First-principles data

L10 VRh; DFT-HSE06; near-Fermi-level density of states (DOS, window half-width ≈ 0.2 eV) 0.774 states/eV per atom; Fermi velocity averaged over the Fermi surface 5.996 10⁵ m/s
BaPtAlSn2 [Imm2], on the lattice of BaPtInSn2; DFT-r2SCAN; minimum optical phonon frequency ω_min at the Γ point (imaginary modes negative) 49.80 cm-1
ordered CrTe1.5Se0.5 [P21, monoclinic]; DFT-HSE06; formation enthalpy -0.41 eV per atom
Mg4Hg2Se2TeS3 [C2, monoclinic]; DFT-PBEsol (remark: without LO-TO splitting); top zone-centre optical mode 332 cm-1
ordered Ba0.5Ca0.5Cu2Si2N [Cmmm, orthorhombic]; DFT-HSE06; cell volume per atom 15.9 Å³/atom
rocksalt InSe [Fm-3m, cubic], uniaxial strain ∥ [001]: +2%; DFT-PBEsol; cell volume per atom 24.6 Å³/atom
zinc-blende BP [F-43m], -1% uniaxial strain along [110]; DFT (LDA); cell volume per atom 11.4 Å³/atom [lab value: unstrained BP (F-43m): volume 11.68 Å³/atom (diffraction)]
Al2GaB2P5 [Cm], +3% uniaxial strain along [010]; DFT (LDA); calculated electronic band gap 0.53 eV
VNi5 [Cmmm, orthorhombic]; DFT-PBEsol; Debye characteristic temperature from elastic data 522.1 K
Ti3ZnN [P63/mmc, hexagonal]; DFT-HSE06; calculated electronic band gap 0.00 eV
CrCoGe [P63/mmc, hexagonal]; DFT-PBEsol; near-Fermi-level density of states (DOS, window half-width ≈ 0.2 eV) 1.052 states/eV per atom; spin polarization ratio near the Fermi energy 26.75 %; maximum local spin moment 1.614 Bohr magnetons
CuAgAl2C2O2Cl8 [P1, triclinic], uniaxial strain ∥ [010]: -1.5%; r²SCAN+D3(BJ); strain energy E_s 0.529 meV per atom; uniaxial normal stress (compression negative) -0.484 GPa